[DFT (PBEsol)] Ni3Sb in No. 166, in the Ni3Ru lattice: DOS within ~0.2 eV of EF = 1.310 states/eV per atom, average electron speed at the Fermi level = 2.349 10⁵ m/s, spin polarization P close to the Fermi level = -49.94 %, maximum local spin moment = 0.476 Bohr magnetons
[DFT-LDA] tetragonal CsO2 in I4/mmm, +2% biaxial strain in the (001) plane (remark: without LO-TO splitting): highest Γ-point phonon frequency = 1206 1/cm [observed: unstrained CsO2 (I4/mmm): highest zone-centre phonon = 1134 cm⁻¹ (powder, 295 K, Raman)]
[DFT (PBEsol)] Ba2ZrTiO6 in P4/mmm, -3% biaxial strain in the (001) plane: lattice parameter a = 3.982 Å, lattice constant c = 8.297 Å, ρ = 6.433 g/cm3, average nearest-neighbour interatomic distance = 2.152 Å, minimum distance from Ti to its nearest neighbors = 1.978 Å, maximum distance from Ti to its first-shell neighbors = 1.991 Å
[DFT (PBE)] NbO6Sr2Zr in No. 123: minimum optical phonon frequency ω_min at the Γ point (imaginary modes negative) = 28.18 1/cm